1. tungsten molybdenum selenide WMoSe₄ (Pmmn), 2D sheet, 1-layer-thick film: DFT (LDA) electron affinity 4.0 eV
2. (001) Ga₂Ge₂O₇ surface (C2/c), slab thickness = 13.9 Å: SCAN ionization energy 7.8 eV
3. rubidium potassium chloride Rb₂K₃Cl₅ (C2/m), (010) face, slab thickness = 8.0 Å: PBE0@PBE calculated smallest valence-to-conduction band gap at the same k-point 6.166 eV
4. α-tin monoxide, 2D sheet, 2 ML: BLYP electron affinity 3.1 eV [experiment: SnO (P4/nmm): electron affinity = 3.8 eV (printed film about 4 nm thick, UPS)]
5. Mg₂Zn₄Se₃Te₃ (P3m1), neutral Mg vacancy (V_Mg) (next to 3 Se and 1 Te), relative to the pure elements, supercell of 36 atoms: DFT-PBEsol energy of formation 4.1 eV
6. zirconium titanium indium nitride ZrTiInN (P6̄m2), (112̄0) face, slab thickness = 4.8 Å: DFT (r2SCAN) electronic density of states near the Fermi level (within about 0.2 eV) 0.481 states/eV per atom
7. titanium palladium platinum germanide Ti₄PdPt₃Ge₄ (P4̄3m), neutral Pd antisite on the Ge site (Pd_Ge), simulation box of 24 atoms: DFT-PBEsol calculated widest DOS gap near the Fermi level E_F 0.249 eV, calculated HOMO-LUMO gap 0.000 eV
8. AgSbS₃ (C2/m): PBE+D3(BJ) (remark: doubtful: it relaxed to a cell whose proportions differ from the given one's by over 8%) directional harmonic mean hole mass ⟨1/m_h*⟩⁻¹ 0.716 m_0
9. MgCl₂ (magnesium chloride) (Pmma), 2D sheet, 3 ML: r2SCAN+D3(BJ) average nearest-neighbor distance 2.440 Å, vertical height h between the lowest and highest atoms 15.70 Å, mean spacing of neighbouring layers 6.075 Å
10. (010) InGa₂PSb₂ surface (Imm2), slab thickness = 4.3 Å: PBE+D3 electron affinity 4.0 eV
11. WSnO4 (Cmmm), (100) surface, 3.4 Å film: DFT-PBEsol average nearest-neighbor distance 1.967 Å, distance between the top and bottom atomic planes of the slab 2.655 Å, minimum nearest-neighbour distance 1.927 Å
12. BaSrLiReO₆ (F4̄3m), Mo-for-Re substitution (Mo_Re), sublattice concentration 1/4: r2SCAN+rVV10 (remark: doubtful: it includes the strain energy of another functional's geometry) substitutional energy 0.2 eV
13. Sn₂GeSiO₈ (Cmm2), neutral O interstitial (Oᵢ), relative to the pure elements, supercell of 24 atoms: TPSS (remark: doubtful: it includes the strain energy of another functional's geometry) energy of formation 2.7 eV
14. niobium molybdenum sulfide NbMoS₄ (C2/m), 2D sheet, 1-layer-thick film: PBE+D3(BJ) energy of cleavage 0.6 J/m2
15. Zn₃S₂Se (Cm), neutral S antisite on the Se site (S_Se), biaxially strained by +1.2% in the (112̄0) plane ({110} in cubic notation), cell of 24 atoms, elemental reference states: DFT-PBE energy of formation -0.2 eV
16. (101̄0) hexagonal cesium cadmium bromide surface, slab thickness = 6.6 Å: HSE06@PBE calculated smallest valence-to-conduction band gap at the same k-point 4.330 eV [experiment: bulk CsCdBr3 (P63/mmc): optical gap = 4.1 eV (experimental value quoted from earlier work)]
17. vanadium tungsten silicide VW₂Si₆ (Fmmm): SevenNet-0 (machine-learned potential) ΔH_f -0.4 eV/atom
18. sodium bismuth selenide NaBiSe₂ (Fd3̄m): DFT-PBE calculated VBM–CBM gap 1.4 eV
19. Cu (copper), (111) slab, ~10 Å thick: DFT (LDA) electronic density of states near the Fermi level (within about 0.2 eV) 0.294 states/eV per atom
20. (001) alpha-cristobalite silica surface (P4₁2₁2), slab thickness = 8.6 Å: DFT-PBEsol electron affinity 4.3 eV [experiment: SiO2 (amorphous): electron affinity = 0.9 eV (300 K, approximate)]
21. (112̄0) wurtzite cadmium telluride surface (P6₃mc), slab thickness = 9.2 Å: DFT-PBE electron affinity 3.6 eV [experiment: CdTe (F-43m): electron affinity = 4.28 eV (p-type)]
22. zinc cadmium tin oxide ZnCdSn₂O₆ (R3), In-for-Sn substitution (In_Sn) (site 2 of 2), sublattice concentration 1/8: DFT-PBEsol substitutional energy 2.2 eV
23. orthorhombic barium hydride: vdW-DF-cx (remark: doubtful: it includes the strain energy of another functional's geometry) ΔH_f -0.7 eV/atom [experiment: formation enthalpy = -177 kJ/mol (298 K)]
24. LaRhSi3 (I4mm), (100) surface, 12.7 Å film: DFT-PBE electronic density of states near the Fermi level (within about 0.2 eV) 0.361 states/eV per atom
25. B3N2P (P3m1), neutral B vacancy (next to 4 N), 24-atom cell: GFN1-xTB (tight binding) electronic density of states near the Fermi level (within about 0.4 eV) 0.118 states/eV per atom
26. tungsten molybdenum sulfide WMoS₄ (P6̄m2), Nb-for-Mo substitution (Nb_Mo), sublattice concentration 1/4: DFT-PBE calculated widest DOS gap near the Fermi level E_F 0.807 eV, calculated HOMO-LUMO gap 0.000 eV [experiment: undoped WMoS4 (alloy, P63/mmc): band gap = 1.4 eV (photoluminescence at ambient conditions)]
27. indium aluminum phosphide In₂AlP₃ (Imm2), (100) face, slab thickness = 8.1 Å: DFT-PBEsol calculated VBM–CBM gap 1.3 eV
28. Ru-Ni-Ag-Al compound RuNiAgAl₂ (I4mm), neutral Al antisite on the Ru site (Al_Ru), simulation box of 25 atoms: DFT-PBE avg. 1NN radial relaxation around the defect (+ outward, − inward) 0.067 Å, maximum host-atom displacement 0.143 Å
29. titanium niobium tantalum carbide Ti₂NbTa₂C₅ (C2/m): DFT-PBE ΔH_f -0.8 eV/atom
30. (100) Al₆P₃As₂Sb surface (C2), slab thickness = 18.0 Å: LAK (remark: doubtful: it includes the strain energy of another functional's geometry) γ_surf 0.9 J/m2
31. In₂PAs (Pm): PBE0 calculated VBM–CBM gap 1.5 eV
32. GaAlN2 (P3m1): DFT (r2SCAN) calculated VBM–CBM gap 3.5 eV